Within PET-OMAD-S (machine-learned potential), Y3RhPd2Ga3 in P-62m is found to have a lowest optical phonon frequency at Γ (imaginary shown as negative) of 100.5 1/cm. WTeO6 in P2/m was studied in PBEsol, where its mean atomic volume equals 15 A^3/atom. In2BN3 in P3m1 was studied in r²SCAN, where its m_h* (harmonic average over directions) equals 0.263 m₀. C26H12S8 in P-1 was studied in PET-MAD-S 1.6+D3(BJ) (machine-learned potential), where its mean atomic volume equals 13 A^3/atom. Measurements on it find a volume of 12.85 Å³/atom (113 K, diffraction).